Crystal & Space group & System & Functional & Remark & Highest Γ-point phonon frequency [cm⁻¹] & measured \\
\hline
GeSi3 & P21/m & at 1.5 GPa & GFN1-xTB (tight binding) & without LO-TO splitting & 459 & Si0.75Ge0.25 (diamond-type random alloy, Fd-3m): highest zone-centre phonon = 502 cm⁻¹ (film, 300 K, Raman scattering) \\